DFT results

Pb2SiO6 [Ibam] was studied in DFT-r2SCAN, where its computed least direct gap equals 0.82 eV. Within HSE06+D3, MoTe2 [P63/mmc] is found to have a computed least direct gap of 1.34 eV, a computed band gap with spin-orbit coupling of 0.86 eV, a density of 8.48 g/cm³ and an energy above competing phases of -120 meV/atom. As measured, it has a smallest direct gap of 1.03 eV (room-temperature photoluminescence), a band gap of 1.0 eV (2H, bulk, indirect) and a density of 7.7 g/cm³ (hexagonal, 298 K).